Simulation summary

1. NbMoCN [Pmn2_1]: PBE density of states within about 0.4 eV of the Fermi level 0.363 states/eV per atom, energy relative to the P3m1 order with 25% unlike pairs 17.41 meV/atom
2. ordered AlTe0.5S0.5 [R-3m]: PBEsol density of states within about 0.2 eV of the Fermi level 0.422 states/eV per atom, mean Fermi velocity 7.094 10⁵ m/s
3. Sr3CuFe2O6 [P4/mmm], +0.75% uniaxial strain along [100]: MACE-MPA-0 (machine-learned potential) volume 14.3 Å³ per atom
4. delta-HfN, on the lattice of ScN: PBEsol transverse speed of sound in a polycrystal 3.494 km/s, elastic Debye temperature 517.1 K [measured: unstrained HfN (B1, Fm-3m): Debye temperature 421 K (calorimetric, computed per mole of metal atoms only, low-temperature specific heat)]
5. PdNiSn2 [Pmc2_1], -1.5% uniaxial strain along [010]: PBEsol density of states within about 0.2 eV of the Fermi level 0.278 states/eV per atom, uniaxial stress, positive in tension -0.591 GPa
6. β-Sn [I41/amd]: PBEsol volume 26.9 Å³ per atom [measured: volume 27.06 Å³/atom (298 K, diffraction)]
7. ordered W0.5Mo0.5O3 [Imma], +1.5% uniaxial strain along [010], other dimensions held: r2SCAN uniaxial stress, positive in tension 7.346 GPa
8. Pb2Nb2O7 [Fd-3m]: PBEsol volume 13.9 Å³ per atom
9. TaPdGe [P-62m]: r2SCAN density of states within about 0.2 eV of the Fermi level 0.790 states/eV per atom
10. Sc2PCl2Br [P2/m]: PBE+D3(BJ) lowest optical phonon at the zone centre (negative if imaginary) -54.81 cm⁻¹
11. TaNb2WC4 [Pmm2]: PBEsol lattice constant a 2.849 Å, lattice constant b 2.984 Å, lattice constant c 10.38 Å, density 11.26 g/cm³, mean distance to the nearest neighbour 2.225 Å, shortest distance from C to its first shell of neighbours 2.177 Å
12. PtCu2Al3 [Fmm2]: revTPSS (remark: doubtful: it includes the strain energy of another functional's geometry) formation energy -0.30 eV per atom
13. ordered Sn0.25Ge0.25Si0.5O2 [P1], +1.6% uniaxial strain along [001]: rigid-ion Morse (force field) volume 18.1 Å³ per atom
14. KCu3O2 [R-3m], at 2.5 GPa: PBE+D3(BJ) volume 15.9 Å³ per atom
15. β-Sn3N4, -3% uniaxial strain along [0001]: PBE0@PBE calculated band gap 1.97 eV [measured: unstrained Sn3N4 (Fd-3m): band gap 1.6 eV (powder, soft X-ray absorption and emission spectroscopy)]
16. ZrO2 [P42/nmc], -1.5% biaxial strain in the (110) plane: PBE lattice constant a 3.607 Å, lattice constant c 5.201 Å, density 6.049 g/cm³, mean distance to the nearest neighbour 2.080 Å, shortest distance from Zr to its first shell of neighbours 2.080 Å, longest distance from Zr to its first shell of neighbours 2.080 Å [measured: unstrained ZrO2 (P42/nmc): a = 3.596, c = 5.177 Å (diffraction); unstrained ZrO2 (tetragonal, P42/nmc): density 6.1 g/cm³ (theoretical density)]
17. Ba4Y2ScInSe10 [Cm]: PBEsol calculated band gap 1.34 eV
18. AlGaAsP [Pmm2], +2.4% biaxial strain in the (010) plane, other dimensions held: PBE mean electron effective mass 0.08 electron masses
19. Au3Cu3Sn2 [P-6m2]: r2SCAN lattice constant a 6.124 Å, lattice constant c 4.185 Å, density 12.45 g/cm³, mean distance to the nearest neighbour 2.726 Å, shortest distance from Cu to its first shell of neighbours 2.710 Å, longest distance from Cu to its first shell of neighbours 3.096 Å
20. Fe3Pt6Ni2Ag [C2/m], +2.4% biaxial strain in the (010) plane, other dimensions held: EAM (force field) energy relative to the unstrained cell 22.03 meV/atom, mean in-plane stress, positive in tension 10.63 GPa
21. Ba3IrMn2O9 [R3m], -3% biaxial strain in the (0001) plane: PBEsol largest spin moment on one atom 2.180 μB, mean in-plane stress, positive in tension -8.823 GPa
22. ordered Ge1.5Si1.5N4 [P-6], +2.4% biaxial strain in the (11-20) plane: PBE volume 12.1 Å³ per atom
23. ScInGa2O6 [Cm], +3% biaxial strain in the (001) plane: PBEsol calculated smallest direct gap 1.904 eV
24. MnCoNi6 [Pmm2], +3% uniaxial strain along [001]: PBE density of states within about 0.2 eV of the Fermi level 1.158 states/eV per atom, spin polarisation near the Fermi level -63.94 %, largest spin moment on one atom 3.267 μB, energy relative to the unstrained cell 6.679 meV/atom, uniaxial stress, positive in tension 6.400 GPa
25. orthorhombic PtGe, -2% uniaxial strain along [010]: PET-OMAD-S (machine-learned potential) volume 16.1 Å³ per atom [measured: unstrained PtGe (Pnma): volume 16.08 Å³/atom (diffraction)]
26. BiSbSeTe2, isolated sheet, +1.5% uniaxial strain along a shortest lattice vector: PBEsol transverse strain in the plane -0.361 %
27. HfCo6Ge6 [P6/mmm], -1% uniaxial strain along [11-20]: PBEsol volume 12.6 Å³ per atom
28. ordered Mg0.5Zn0.5Lu2Pd [R-3m], +2.4% biaxial strain in the (0001) plane: PBE strain normal to the (0001) plane -1.877 %
29. VTaO4 [I-4m2], no spin: LDA (remark: doubtful: it includes the strain energy of another functional's geometry) energy relative to the ferromagnetic start 187.3 meV per V atom
30. tetragonal Nb4N3: PBEsol lattice constant a 4.360 Å, lattice constant c 8.577 Å, density 8.427 g/cm³, mean distance to the nearest neighbour 2.155 Å, shortest distance from Nb to its first shell of neighbours 2.144 Å, longest distance from Nb to its first shell of neighbours 2.180 Å [measured: a = 4.382, c = 8.632 Å (tetragonal ordered); NbN0.75 (alloy, tetragonal, I4/mmm): density 8.32 g/cm³ (300 K, 42.9 at.% N)]
31. ZnMoS [Pnma], on the lattice of ZnBiS: r2SCAN mean distance to the nearest neighbour 2.380 Å, mean distance from the Mo site to its 4 nearest neighbours 2.433 Å
32. NbW3S4Se4 [Pm], +1.5% uniaxial strain along [010]: GFN1-xTB (tight binding) volume 17.7 Å³ per atom